HSE06 run on Mg3MoO6 [R-3] finished: lattice parameter a = 8.590 Å, lattice parameter c = 10.12 Å
HSE06 run on RaPdO2 [Cmcm], neutral oxygen vacancy (VO), calculated in a cell of 32 atoms (remark: doubtful) finished: calculated max. energy gap near E_F = 1.449 eV
PBEsol run on Sc3Si5 [P1], neutral hydrogen at an interstitial site (H_i), in the silicon-rich limit, using a cell of 32 atoms finished: defect formation enthalpy ΔH_f = 0.11 eV
HSE12 run on IrSb2 [P21/c], (010) surface, 13.1 Å slab finished: ionization potential (IP) = 5.01 eV
BLYP run on β-magnesium molybdate, silicon substitutional on magnesium (SiMg) (site 2 of 2), substitution level 1/4 finished: calculated max. energy gap near E_F = 3.111 eV, calculated energy gap between occupied and unoccupied states = 0.000 eV; vs measured: undoped MgMoO4 (C2/m): band gap = 4.97 eV (single crystal, optical absorption edge)
MACE-MPA-0 (machine-learned potential) run on YNi2In [R-3m] finished: volume per atom = 18.1 Å^3/atom
HSE06 run on Hf3Ge2 [P4/mbm] finished: electronic density of states near the Fermi level (within about 0.2 eV) = 0.482 states/eV per atom
PBEsol run on Ti2VSi2 [P4/mbm], Ge substituting for Si, 1 in 12 finished: electronic density of states near the Fermi level (within about 0.4 eV) = 0.625 states/eV per atom
HSE06 run on SnS2 [Fd-3m], I substituting for S, 1 in 32 finished: calculated max. energy gap near E_F = 1.951 eV, calculated energy gap between occupied and unoccupied states = 0.000 eV; vs measured: SnS2 (P-3m1): band gap = 2.1 eV (n-type)
rev-vdW-DF2 run on In4Se3S [P3m1] finished: shear modulus (VRH average) = 14.26 GPa, Hill Young's modulus E_H = 36.25 GPa, elastic constant C11 = 62.69 GPa, elastic constant C12 = 22.15 GPa
HSE06 run on HfZrMoZn [P4mm], neutral zinc vacancy (VZn), 32-atom supercell, elemental reference states (remark: doubtful: it includes the strain energy of another functional's geometry) finished: defect formation enthalpy ΔH_f = 1.85 eV
PBEsol run on YPt2B [P3212], nickel substitutional on platinum (NiPt), substitution level 1/18 finished: substitution energy E_sub = 1.02 eV